Compound, Symmetry, System, experiment, Theory, Remark, Theoretical VBM–CBM gap [eV]
trigonal SnZnO2, P3m1, at the lattice parameters of CdZnO2, -, HSE03, -, 0.00
ε-iron monosilicide, -, "+2% (111) biaxial strain, out-of-plane dimension fixed", "unstrained FeSi (P213): band gap 0.04 eV (approximate value, correlation-induced gap)", PBE0, -, 2.28
trigonal In2Ga2S2TeSe, P3, -, -, LAK, -, 0.52
trigonal InBAs2, P3m1, -, -, PW91, -, 0.00
tetragonal Ba2NbSnSe6, P4/mmm, -, -, GGA-PBEsol, -, 0.00
trigonal Ga3PAs2, P3m1, at the lattice parameters of In3PAs2, -, PBE0, "doubtful: the run may have ended in a false, metastable or unconverged electronic or spin state", 0.00
AuAlTeSe, P4/nmm, -, -, LDA (VWN), -, 0.00
rhombohedral La4Ti3O12, R-3, -, "optical gap 3.9 eV (at an unstated temperature, from a diffuse-reflectance Tauc plot, on a powder)", HSE, -, 4.53
tetragonal vanadium pentasulfide (V2S5), I4/mmm, at a pressure of 1.5 GPa, -, GGA-PBE, -, 0.00
lead sulfide (PbS), -, free-standing 2D crystal, -, HSE06@PBE, -, 2.10
monoclinic Ga4Al2N5Sb, Pm, -, -, HSE, -, 0.00
rhombohedral BaCdF2Cl2, R-3m, at the lattice parameters of BaHgF2Cl2, -, HSE06@PBE, -, 5.17